compound & space group & functional & remark & result & experimental value \\
\hline
monoclinic AlFeO$_{5}$P & P2$_{1}$/c & r2SCAN+U & the magnetic order is undecided & magnetic moment 0.00 μB/atom & - \\
tetragonal Al$_{3}$LaMn & I$\bar{4}$m2 & r2SCAN meta-GGA & - & volume 21.1 Å³/atom & - \\
KIF4 & P4/mbm & PBE0 & - & calculated least direct gap 5.33 eV; density 3.34 g/cm³; energy above competing phases 8 meV/atom & - \\
orthorhombic HS$_{2}$Sc & Cmc2$_{1}$ & G₀W₀@r2SCAN, before the exciton & - & calculated band gap by G0W0, before the exciton 2.98 eV & - \\
hexagonal Mo$_{2}$Se$_{6}$W & P$\bar{6}$2m & an optimally tuned hybrid with spin-orbit coupling & - & calculated band gap 1.59 eV & - \\
triclinic Cl$_{2}$F$_{4}$Ir & P$\bar{1}$ & HSE06 hybrid DFT & - & magnetic moment 0.00 μB/atom & - \\
NiSe2 & P-3m1 & r2SCAN+rVV10 & - & share of Se p in the states at the Fermi level 57 % & - \\
tetragonal Cu$_{2}$LiTaTe$_{4}$ & P$\bar{4}$2m & r2SCAN+rVV10 & - & density 6.37 g/cm³; energy above competing phases 53 meV/atom; cohesive energy 3.95 eV/atom & - \\
orthorhombic Ba$_{2}$P$_{4}$Rh$_{3}$Zn & C222 & r2SCAN meta-GGA & - & volume 20.1 Å³/atom & - \\
orthorhombic Cs$_{2}$P$_{3}$ & Fmmm & DFT (PBE) & - & volume 37.3 Å³/atom & volume 35.29 Å³/atom (diffraction) \\
orthorhombic B$_{2}$BeC$_{2}$ & Pmmn & r2SCAN meta-GGA & - & formation energy -0.15 eV/atom & - \\
cubic Mg$_{2}$NaPt & Fm$\bar{3}$m & r2SCAN meta-GGA & - & density 6.14 g/cm³; cohesive energy 2.97 eV/atom; states at Fermi level 0.38 per eV per atom & - \\